Simulation summary

Cs4CoO2Te (space group Cmmm, orthorhombic) by r2SCAN → maximum magnetic moment on an individual atom 2.19 Bohr magnetons, saturation magnetic polarisation Js 0.00 T, energy by which FM order is favored over the best competing order 0.0 meV per magnetic atom
BaHgO2 (space group P-31m, trigonal) by r²SCANh → net magnetization 0.00 Bohr magnetons per atom
RbAl(SeO4)2 (space group P-1) by r2SCAN → volumetric mass density 3.55 g/cm³, E_coh 4.07 eV atom⁻¹
La2MgSn2 (space group P4/mbm) by PBE → net magnetization 0.00 Bohr magnetons per atom
KSi2BO6 (space group P1, triclinic) by r2SCAN → theoretical Eg (direct) 6.12 eV
Hg3Au2S4 (space group Ccce, orthorhombic) by r²SCAN+rVV10 → theoretical Eg (direct) 1.73 eV
CsRbKP (space group P-3m1, trigonal) by r2SCAN → net magnetization 0.00 Bohr magnetons per atom
KGdPd6 (space group Fm-3m, cubic) by r2SCAN → theoretical Eg 0.00 eV
KGdPt6B2 (space group P6/mmm, hexagonal) by r2SCAN → maximum magnetic moment on an individual atom 7.04 Bohr magnetons, saturation magnetic polarisation Js 0.42 T, unsigned degree of spin polarisation at EF 10 %, energy by which FM order is favored over the best competing order 0.0 meV per magnetic atom
Ta2Co3OsBe2 (space group Pn-3m, cubic) by r2SCAN → E_f -0.21 eV atom⁻¹
NaCl-type ZrS by r²SCAN+rVV10 → E_f -1.61 eV atom⁻¹
rocksalt ScSb by the RPA on formation and cohesion (on PBEsol's orbitals) → E_f (RPA) -1.05 eV atom⁻¹, RPA cohesive energy 4.21 eV atom⁻¹ [experiment: formation enthalpy = -224 kJ/mol (298 K, direct synthesis calorimetry), cohesive energy = 774 kJ/mol (heats of formation)]
Mn2Fe8C (space group Pmma, orthorhombic) by r2SCAN → maximum magnetic moment on an individual atom 3.00 Bohr magnetons, saturation magnetic polarisation Js 2.45 T, unsigned degree of spin polarisation at EF 50 %, energy by which FM order is favored over the best competing order 9.5 meV per magnetic atom
KSiBO4 (space group P63, hexagonal) by r2SCAN → E_f -2.72 eV atom⁻¹
RbLiSO4 (space group Pna21, orthorhombic) by PBE0 → E_f -1.98 eV atom⁻¹
Na2TiCl6 (space group R-3, rhombohedral) by r²SCAN+rVV10 → volume per atom 23.7 Å3/atom
SiOSeCl6 (space group P-1, triclinic) by r²SCAN+D4 → volumetric mass density 2.25 g/cm³
BaEuZn2Si2 (space group P-3m1, trigonal) by r2SCAN → E_f -0.52 eV atom⁻¹
Cs5CoCl4F4 (space group Cmmm, orthorhombic) by r2SCAN → volume per atom 29.5 Å3/atom
SiS2 (space group F222, orthorhombic) by r²SCANh → theoretical Eg (direct) 3.36 eV, volumetric mass density 1.95 g/cm³ [experiment: SiS2 (orthorhombic, Ibam): density = 2.02 g/cm³]
RbAgTe (space group P63/mmc) by r2SCAN → net magnetization 0.00 Bohr magnetons per atom
CsTl2SbF6 (space group R3, rhombohedral) by r²SCAN+rVV10 → volumetric mass density 6.30 g/cm³, ΔE vs. competing phases 62 meV/atom, E_coh 3.74 eV atom⁻¹
Rb2WO4 (space group C2/m, monoclinic) by PBE → net magnetization 0.00 Bohr magnetons per atom
Cs2CoSiO4 (space group Cmc21, orthorhombic) by PBE → E_f -1.88 eV atom⁻¹